Simulation summary

According to HSE, MoPt2-type Pt2V (space group Immm) (biaxial ε_∥ = -1.5%, (010) plane) has a volume per atom of 14.0 Å³ per atom. Measurements on unstrained Pt2V (Immm) find a volume of 14.39 Å³/atom (diffraction).
According to HSE, ScGaAu2O6 (space group P2/m) (remark: doubtful: it includes the strain energy of another functional's geometry) has a mixing energy relative to ScAuO3 and GaAuO3 in the Cmmm structure of 14.04 meV atom⁻¹.
At the PET-OMat-S (machine-learned potential) level, ordered Ge0.5Si0.5O2 (space group Cmmm) (pressurized to 9 GPa) shows a lattice thermal conductivity (κ_xx + κ_yy + κ_zz)/3 at 300 K of 54.37 W/m-K and a direction-averaged lattice contribution to the thermal conductivity at 300 K with every element isotopically pure of 57.30 W/m-K.
According to r²SCAN, ordered Hg0.25Zn0.75S (space group P3m1) has a cell length a of 3.879 Å, a c-axis length of 12.92 Å, a mass per unit volume of 5.180 g/cm³ and a nearest-neighbor distance averaged over all atoms of 2.355 Å.
According to GGA-PBEsol, scandium iodide (space group R-3) has a calculated VBM–CBM gap of 1.99 eV.
According to GGA-PBEsol, wakefieldite (yttrium orthovanadate) (-4.5% biaxial strain parallel to (001), zero out-of-plane strain) has an E_strain of 59.04 meV atom⁻¹ and a mean biaxial stress (tension positive) of -18.18 GPa.
According to r2SCAN+rVV10, Be6CdS7 (space group R3m) has a CBM effective mass of 0.42 m_e.
According to SevenNet-l3i5+D3(BJ) (machine-learned potential), Al2CdZnBr8 (space group P1) has a lowest zone-centre optic mode frequency (negative when imaginary) of 28.36 cm-1.